Computed values

When La3Fe2Co6Ni (space group R-3m, rhombohedral) is calculated with DFT-r2SCAN, the electronic density of states near the Fermi level (within about 0.4 eV) is 0.899 states/eV per atom, the spin polarization near the Fermi level is -54.28 % and the max. atomic spin moment ms is 2.737 Bohr magnetons.
When KAg2PCl6 (space group R3, rhombohedral) is calculated with SevenNet-0+D3(BJ) (machine-learned potential) (remark: doubtful: it relaxed to a cell whose proportions differ from the given one's by over 8%), the softest optical mode frequency at q = 0 (negative if unstable) is 16.59 cm⁻¹.
When MnFe (space group Cmmm) (+2.4% biaxial strain in the (010) plane) is calculated with DFT-r2SCAN (remark: doubtful: it relaxed to a cell whose proportions differ from the given one's by over 8%), the V/N is 13.4 Å³/atom.
When LaCr12 (space group I4/mmm) is calculated with DFT-PBEsol, the heat of formation is 0.28 eV atom⁻¹.
When CaLa2Ag6 (space group P6/mmm, hexagonal) (-2.4% uniaxial strain along [11-20]) is calculated with DFT-r2SCAN, the electronic density of states near the Fermi level (within about 0.2 eV) is 0.686 states/eV per atom, the strain energy is 1.301 meV per atom and the uniaxial stress (tension positive) is -0.891 GPa.
When Ag3BiSe4 (space group Pc) is calculated with DFT-r2SCAN, the electronic density of states near the Fermi level (within about 0.4 eV) is 0.590 states/eV per atom and the configurational energy (I-42m ordering taken as zero) is 29.33 meV per atom.
When C14H6Mn2O6 (space group P-1, triclinic) (at 6 GPa) is calculated with LDA+U (remark: doubtful), the me* is 5.25 m0.
When RuCo3Ni (space group Imm2, orthorhombic) is calculated with DFT-PBEsol, the electronic density of states near the Fermi level (within about 0.4 eV) is 1.344 states/eV per atom and the max. atomic spin moment ms is 1.620 Bohr magnetons.
When SiPdGe (space group Pnma) is calculated with DFT-r2SCAN, the electronic density of states near the Fermi level (within about 0.4 eV) is 0.258 states/eV per atom.
We ran DFT-r2SCAN on FePd6Pt (space group P4/mmm) and found that its calculated Eg is 0.00 eV.
We ran rVV10 on C56H62Si2 (space group P-1, triclinic) and found that its cell parameter a is 8.095 Å, its lattice parameter b is 11.37 Å, its lattice constant c is 11.97 Å, its density is 1.224 g/cm³ and its mean nearest-neighbour (NN) spacing is 1.150 Å. Experimentally, it has a = 8.19, b = 11.438, c = 12.144 Å (single crystal, 100 K, single-crystal X-ray diffraction, on the paper's own axes).
We ran AM05 on Be4FeGe (space group F-43m, cubic) and found that its bulk modulus B is 159 GPa.